InPt2Sb (#187); DFT-r2SCAN; cell volume per atom: 20.4 Å³/atom
Ba2CaC6O6N6 (R-3); DFT-r2SCAN; cell volume per atom: 12.4 Å³/atom [experimental value: volume 12.32 Å³/atom (153 K, diffraction)]